crystal; space group; case; theory; calculated minimum direct band gap [eV]; experiment
CdI2-type hafnium diselenide; -; 2D sheet, 2-layer; r2SCAN+rVV10; 1.781; bulk HfSe2 (1T, P-3m1): smallest direct gap = 2.02 eV (reflectivity)
(11-20) ordered In0.5Ga0.5N surface; P3m1; slab thickness = 6.6 Å; HSE06@PBE; 1.895; In0.5Ga0.5N (alloy, wurtzite, P63mc): band gap = 1.75 eV (film, 295 K, optical absorption)
ordered GaP0.25As0.75; Cm; -; HSE06@PBE; 1.204; GaP0.25As0.75 (alloy, F-43m): band gap = 1.72 eV (film, photoluminescence)
(11-20) copper indium sulfide surface; P3m1; slab thickness = 5.9 Å; DFT-PBE; 0.497; bulk CuInS2 (I-42d): band gap = 1.55 eV (bulk)
(110) zinc-blende ZnO surface; -; slab thickness = 11.3 Å; DFT-PBEsol; 1.044; bulk ZnO (zinc blende, F-43m): band gap = 3.27 eV
(11-20) CsRbTiF6 surface; P3m1; slab thickness = 9.1 Å; DFT-HSE06; 6.530; -
Mg4PBr5; P-62m; -; r2SCAN+rVV10; 2.744; -
(11-20) ordered Ga0.5Al0.5Sb surface; P3m1; slab thickness = 11.0 Å; DFT-r2SCAN; 1.295; -